| formula | symmetry | case | theory | result | experiment |
|---|---|---|---|---|---|
| Al4SiC4 | P63mc | +2.25% uniaxial strain along [11-20] | r2SCAN | calculated minimum direct band gap 2.114 eV | unstrained Al4SiC4 (hexagonal wurtzite-type Al4SiC4, P63mc): smallest direct gap 3.2 eV (phase modulated spectroscopic ellipsometry) |
| ordered In₀.₅Al₀.₅Sb₀.₁₂₅As₀.₈₇₅ | R3m | - | HISS+SOC | calculated minimum direct band gap 0.360 eV; directionally averaged hole effective mass (harmonic mean) 0.197 m₀ | - |
| GeK₂O₄Zn | I-4 | cell parameters taken from K₂CdGeO₄ | DD-r2SCANH | calculated minimum direct band gap 6.229 eV | - |
| HgI₃PZn₂ | Pm | - | HSE06 | calculated minimum direct band gap 2.298 eV; directionally averaged hole effective mass (harmonic mean) 0.534 m₀ | - |
| calcium metavanadate | C2/m | - | HSE06 | calculated minimum direct band gap 4.484 eV | - |
| Cu₂SrTe₂ | I4/mmm | -1.2% axial strain in the [100] direction | MVS | calculated minimum direct band gap 0.930 eV | - |
| Cu₃NbSeTe₃ | R3m | - | HSE06 | calculated minimum direct band gap 2.186 eV | - |
| ordered Ge₀.₂Si₀.₈C | I-4 | - | HSE06 | calculated minimum direct band gap 2.954 eV | - |
| Li3TaSSe3 | R3m | - | rSCAN | calculated minimum direct band gap 3.316 eV | - |
| At₃Cs₂K | P-3m1 | cell parameters taken from Rb₂KAt₃ | HSE06 | calculated minimum direct band gap 4.079 eV | - |
| BeHgS₂ | Pmc2₁ | - | r2SCANh | calculated minimum direct band gap 2.127 eV | - |
| Bi₂CaMg₂ | P-3m1 | at 1 gigapascals | HSE06 | calculated minimum direct band gap 1.178 eV | - |